[PBEsol] cubic ReO3 (space group Pm-3m), at 10 GPa: cell volume per atom = 12.7 A^3/atom; vs experiment: ReO3 (Pm-3m) at ambient pressure: volume = 13.02 Å³/atom (diffraction)
[PBEsol] hexagonal GaInO3, -1.6% uniaxial strain along [0001]: cell volume per atom = 11.5 A^3/atom; vs experiment: unstrained GaInO3 (P63/mmc): volume = 11.42 Å³/atom (diffraction)
[r2SCAN] InBN2 (space group P-4m2, #115): cell volume per atom = 10.0 A^3/atom
[PBEsol] GaBPSb (space group P3m1, #156), +1% biaxial strain in the (0001) plane: cell volume per atom = 19.3 A^3/atom
[PBEsol] VAlC2 (space group R-3m, #166): cell volume per atom = 9.1 A^3/atom
[PBE] Al3P2Sb (space group I-4m2): cell volume per atom = 24.0 A^3/atom
[PBEsol] HfTaC2 (space group P4/mmm, #123): cell volume per atom = 11.5 A^3/atom
[PBE+D2] C (carbon) (space group Fd-3m, #227), +0.8% uniaxial strain along [001]: cell volume per atom = 5.7 A^3/atom; vs experiment: unstrained C (Fd-3m): volume = 5.67 Å³/atom (diffraction)
[PET-OMat-S (machine-learned potential)] antifluorite Mg2Sn (space group Fm-3m), +2% biaxial strain in the (001) plane: cell volume per atom = 26.8 A^3/atom; vs experiment: unstrained Mg2Sn (Fm-3m): volume = 25.73 Å³/atom (diffraction)
[MACE-MPA-0 (machine-learned potential)] NbVN2 (space group P-6m2): cell volume per atom = 9.9 A^3/atom
[MACE-MPA-0 (machine-learned potential)] Heusler AlRu2Ti: cell volume per atom = 14.3 A^3/atom
[PBEsol] bcc tantalum, -1% biaxial strain in the (001) plane: cell volume per atom = 17.5 A^3/atom; vs experiment: unstrained Ta (Im-3m): volume = 18.01 Å³/atom (diffraction)
[BLYP] In3BP4 (space group P-43m, #215): cell volume per atom = 23.6 A^3/atom
[PBEsol] Cu2Sc (space group I4/mmm, #139): cell volume per atom = 14.5 A^3/atom
[AM05] ordered Sc0.5Al0.5N (space group P3m1, #156): cell volume per atom = 12.3 A^3/atom
[PBE+D3] rocksalt strontium sulfide: cell volume per atom = 27.2 A^3/atom; vs experiment: volume = 27.26 Å³/atom (diffraction)
[r2SCAN] CsCl-type ruthenium aluminide: cell volume per atom = 13.3 A^3/atom; vs experiment: volume = 13.39 Å³/atom (diffraction)
[PET-MAD-S 1.6 (machine-learned potential)] ZnO (zinc oxide), at 6 GPa: cell volume per atom = 11.4 A^3/atom; vs experiment: ZnO (P63mc) at ambient pressure: volume = 11.90 Å³/atom (298 K, diffraction)
[PET-OMAD-S (machine-learned potential)] ordered Sr0.5Ca0.5F2 (space group P4/mmm, #123): cell volume per atom = 14.6 A^3/atom
[PET-OMAD-S (machine-learned potential)] NbP (space group I41md): cell volume per atom = 15.6 A^3/atom
[PBEsol] AlN (aluminum nitride): cell volume per atom = 10.5 A^3/atom; vs experiment: volume = 10.43 Å³/atom (diffraction)
[PBEsol] Al5CuTa2 (space group P4/mmm, #123): cell volume per atom = 15.4 A^3/atom
[PBEsol] Li8Te3O (space group Pm-3m, #221): cell volume per atom = 18.1 A^3/atom
[PBE] fluorite-type strontium chloride: cell volume per atom = 29.1 A^3/atom; vs experiment: volume = 28.23 Å³/atom (diffraction)